Sn2SiO6 [P21212] by r2SCAN+rVV10 → calculated band gap 2.80 eV
MgSnP2 [Pna21] by hybrid DFT (HSE06) → calculated band gap 2.19 eV
Li2BeCl4 [P-42c] by r2SCAN0 → calculated band gap 8.49 eV
Na-ordered P2-NaCo2O4 [Pmmn] by r2SCAN+U → calculated band gap 1.32 eV
NiGaO3 [P-1] by r2SCAN+U → calculated band gap 0.60 eV
K2TiSe3 [Cmc21] by r2SCANh → calculated band gap 1.73 eV
Be2AlO2N [P-3m1] by hybrid DFT (HSE06) → calculated band gap 6.40 eV
ScSb3Te6 [R-3m] by r2SCAN+rVV10 → calculated band gap 0.70 eV
Mg3MoN4 [P63mc] by hybrid DFT (HSE06) → calculated band gap 4.32 eV
ZnWN2 [R3m] by hybrid DFT (HSE06) → calculated band gap 1.09 eV
Y2TaS5 [P21/m] by r2SCAN+rVV10 → calculated band gap 0.00 eV
Ca2PdWO6 [P21/c] by hybrid DFT (HSE06) → calculated band gap 2.50 eV
AuSbSe2 [C2/c] by r2SCAN+rVV10 → calculated band gap 0.39 eV
MnPo2 [R-3m] by r2SCAN+rVV10 → calculated band gap 0.00 eV
PbBr2 [Fm-3m] by DFT (r2SCAN) → calculated band gap 3.14 eV; vs expt.: PbBr2 (Pnma): band gap = 4.1 eV (8 K, two-photon excitation spectroscopy)
SrO [Pm-3m] by r2SCANh → calculated band gap 4.14 eV; vs expt.: SrO (Fm-3m): band gap = 5.8 eV
Lu2Zn2O5 [I-42d] by DFT (r2SCAN) → calculated band gap 2.19 eV
PdTi3O8 [Pmmm] by hybrid DFT (HSE06) → calculated band gap 1.52 eV
BiPtAlSe4 [C2/m] by r2SCAN+rVV10 → calculated band gap 0.41 eV
orthorhombic LiO2 by hybrid DFT (HSE06) → calculated band gap 2.25 eV
Ba4TiIr2O12 [P63mc] by hybrid DFT (HSE06) → calculated band gap 1.79 eV
orthorhombic MgGeN2 by hybrid DFT (HSE06) → calculated band gap 4.18 eV; vs expt.: MgGeN2 (Pna21): band gap = 4.28 eV (film, optical transmittance)
AgCuSb2Te2S2 [Pm] by hybrid DFT (HSE06) → calculated band gap 1.12 eV
alpha-NbO2 [I41/a] by hybrid DFT (HSE06) → calculated band gap 1.46 eV; vs expt.: band gap = 0.88 eV